| Formula | Space group | System | Theory | Remark | Result | observed |
|---|---|---|---|---|---|---|
| palladium gold mercury antimonide (Pd5Au2Hg2Sb) | Cmmm, #65 | (010) slab | r2SCAN | - | surface energy per unit area 0.60 J m⁻² | - |
| Ti10Mo7Al47 | Pmmm | - | r2SCAN | - | formation energy per atom -0.39 eV atom⁻¹ | - |
| rubidium calcium chloride (RbCa2Cl5) | C2/m, #12 | (001) slab | r2SCAN+rVV10 | - | IP 6.87 eV | - |
| CsRu2Au2Ga4 intermetallic | I4/mmm, #139 | - | r2SCAN+rVV10 | - | formation energy per atom -0.20 eV atom⁻¹ | - |
| lithium magnesium zinc nitride (Li10Mg3Zn7N10) | Pmn21, #31 | - | HSE06 | - | calculated minimum direct band gap 2.02 eV | - |
| rubidium gallium oxide (RbGa3O5) | P212121, #19 | - | r2SCAN | - | total magnetic moment per atom 0.00 μ_B/atom | - |
| Ge2SiO6 | Ibam, #72 | - | HSE06 | - | calculated minimum direct band gap 5.94 eV | - |
| scandium tungsten rhenium nitride (Sc2WRe5N12) | Amm2, #38 | - | r2SCAN | - | atomic volume 11.4 Å³ per atom | - |
| Zr3Ge2O10 | I41/a, #88 | - | r2SCAN | - | atomic volume 10.7 Å³ per atom | - |
| barium platinum antimonide (BaPtSb) | P63/mmc, #194 | (0001) slab | r2SCAN | - | vacuum work function 1.43 eV | - |
| FrAc2SbTe2 | P63/mmc | - | r2SCAN+D4 | - | elastic shear modulus 17 GPa; E 44 GPa | - |
| lanthanum rhodium phosphide (LaRh2P2) | P4/nmm, #129 | H_i defect | r2SCAN | in a cell of 20 atoms | H–host binding energy for a single guest atom -0.62 eV; relaxation volume of one H interstitial 3.1 Å3 | - |
| Mg10Zn11Al2Si21P44 | C2, #5 | - | LAK | - | total magnetic moment per atom 0.00 μ_B/atom | - |
| copper cobalt rhodium telluride (CuCo2RhTe6) | P-31m, #162 | - | r2SCAN+rVV10 | - | total magnetic moment per atom 0.00 μ_B/atom | - |
| iridium germanide (Ir3Ge7) | Im-3m, #229 | (321) slab | r2SCAN | - | vacuum work function 4.63 eV | - |
| Cu2MgSiSe4 | I-42m | - | PBEsol | - | atomic volume 21.6 Å³ per atom | Cu2MgSiSe4 (Pmn21): volume = 21.98 Å³/atom (293 K, diffraction) |
| NbPtAl intermetallic | P-62m, #189 | - | r2SCAN | - | atomic volume 16.5 Å³ per atom | - |
| potassium iron molybdenum oxide (KFeMo2O8) | P-3m1, #164 | - | r2SCAN+U | - | atomic volume 16.5 Å³ per atom | - |
| molybdenum antimonide (MoSb3) | Cmce, #64 | - | r2SCAN+D4 | - | atomic volume 22.9 Å³ per atom | - |
| barium bismuth oxide (Ba3BiO5) | C2/m, #12 | - | G₀W₀@r2SCAN (with r2SCAN's spin-orbit coupling added) | - | calculated minimum direct band gap (G0W0+SOC) 1.68 eV; calculated ΔEg (direct minus fundamental, SOC-corrected G0W0) 0.69 eV | - |
| TlAg14In6Ga7O28 | P-3, #147 | - | r2SCANh | - | formation energy per atom -1.23 eV atom⁻¹ | - |
| NiAs-type platinum monobismuthide | - | (21-30) slab | r2SCAN | - | vacuum work function 4.31 eV | - |
| Mn8CoNiPt6 intermetallic | Fmm2, #42 | - | r2SCAN | - | calculated Eg 0.00 eV | - |
| BaLa3GeN2 | Cmcm | (131) surface | r2SCAN | - | surface energy per unit area 0.55 J m⁻² | - |